| formula | space group | case | experiment | theory | remark | cell volume per atom [A^3/atom] |
|---|---|---|---|---|---|---|
| tetragonal Sr2TiSnO6 | P4/mmm, no. 123 | 7.5 GPa | - | MACE-MPA-0 (machine-learned potential) | - | 12.5 |
| L10 CoPt | P4/mmm, no. 123 | 6 GPa | CoPt (P4/mmm) at ambient pressure: volume = 13.34 Å³/atom (diffraction) | PET-OMat-S (machine-learned potential) | - | 12.7 |
| tetragonal La2NiTi3O10 | I-4m2, no. 119 | - | - | PBEsol | - | 11.6 |
| cubic ordered Nb0.5Ta0.5Mo | Fm-3m, no. 225 | - | - | PBEsol | - | 16.3 |
| monoclinic LaSn2TaO6 | C2/m, no. 12 | - | - | PBEsol | - | 15.3 |
| cubic TiAgGa2 | Fm-3m, no. 225 | - | - | PBE | - | 16.8 |
| trigonal TiSnS4 | P-3m1, no. 164 | - | - | PBE+D3(BJ) | - | 20.4 |
| In2SSe2 | P3m1 | at 6 GPa | - | MACE-MPA-0+D3(BJ) (machine-learned potential) | - | 21.8 |
| tetragonal HfO2 | P42/nmc, no. 137 | - | HfO2 (P21/c): volume = 11.53 Å³/atom (diffraction) | SevenNet-0+D3(BJ) (machine-learned potential) | - | 11.0 |
| orthorhombic Si2GeO6 | C222, no. 21 | +1.6% strain applied along the [100] axis | - | PBE | - | 15.0 |
| rhombohedral PbHgSe2 | R-3m, no. 166 | 1.5 GPa | - | LAK | - | 27.6 |
| monoclinic ordered PtS0.5Se1.5 | Cm, no. 8 | biaxially strained by -1.6% in the (100) plane | - | LDA | - | 18.8 |
| WS3 | P4/nmm | at 4.5 GPa | - | GFN1-xTB (tight binding) | doubtful: it relaxed to a cell whose proportions differ from the given one's by over 8% | 24.6 |
| orthorhombic Cd3In | Immm, no. 71 | -1.6% strain applied along the [100] axis | - | PET-MAD-S 1.6 (machine-learned potential) | - | 23.3 |
| trigonal LaLuO3 | P3m1, no. 156 | 4 GPa | - | PET-OMat-S (machine-learned potential) | - | 14.2 |
| monoclinic ordered SnSe0.8Te0.2 | C2/m, no. 12 | - | - | PBEsol | - | 27.1 |